Calculated properties

crystal & space group & case & theory & remark & result & measured \\
\hline
1T-silicon ditelluride & - & gold replacing silicon (Au$_{Si}$), 11.1% Au-doped & rev-vdW-DF2 & - & D(E) averaged from about 0.4 eV below to about 0.4 eV above E$_{F}$ 0.472 states/eV per atom & - \\
Na3HoCl6 (010) surface & P21/c & 7.2 Å thick film & PBEsol & - & E$_{surf}$ 0.23 J/m2 & - \\
V-Mn-Ru-Co compound VMnRuCo & F$\bar{4}$3m, no. 216 & copper replacing manganese (Cu$_{Mn}$), site fraction 1/8 & PBEsol & - & energy of substitution 0.12 eV & - \\
AcZnAsO & P4/nmm & (100) surface, 8.3 Å film & rSCAN & doubtful: it includes the strain energy of another functional's geometry & E$_{surf}$ 0.86 J/m2 & - \\
vanadium telluride (V$_{2}$Te$_{3}$) & R$\bar{3}$c, no. 167 & neutral vacancy on the vanadium sublattice (v$_{V}$), 30-atom supercell & HSE06 & - & cell spin magnetic moment 1.52 μ_B; largest atomic spin magnetic moment 2.404 μ_B & - \\
ScGeTe$_{4}$ & Cmc2$_{1}$, no. 36 & atomically thin sheet, number of layers: 1 & rev-vdW-DF2 & - & work function φ 5.09 eV & - \\
Y-Lu-Ni-In compound YLuNi$_{2}$In$_{4}$ & Amm2, no. 38 & - & BLYP & - & volume per atom 21.7 A^3/atom & - \\
CaMoSiO$_{5}$ & C2/c, no. 15 & neutral vacancy on the oxygen sublattice (V$_{O}$) (site 2 of 3), 32-atom supercell & HSE06 & - & calculated E$_{gap}$ (HOMO-LUMO) 1.021 eV; cell spin magnetic moment 8 μ_B; largest atomic spin magnetic moment 1.215 μ_B & - \\
silver zinc gallium selenide (AgZnGaSe$_{3}$) & Cm, no. 8 & - & SevenNet-0 (machine-learned potential) & - & incompressibility 49 GPa & - \\
Pb4SnSe4Te & R-3m & (11-20) surface, 8.7 Å film & r2SCAN & - & calculated minimum vertical band gap 1.199 eV & bulk Pb4SnSe4Te (alloy, Fm-3m): band gap 0.14 eV (300 K, handbook value) \\
rhombohedral barium cyanamide & - & aluminum replacing carbon (Al$_{C}$), site fraction 1/12 & HSE06 & - & mean dopant–neighbour distance over the 2 closest atoms 1.726 angstrom; change in average atomic volume 1.138 % & - \\
ordered Sc$_{0.5}$In$_{0.5}$N & Pmmm, no. 47 & neutral lithium at an interstitial site (Li$_{i}$), 24-atom supercell, referenced to the pure elements & TM & doubtful: it includes the strain energy of another functional's geometry & ΔE$_{f}$ 2.37 eV & - \\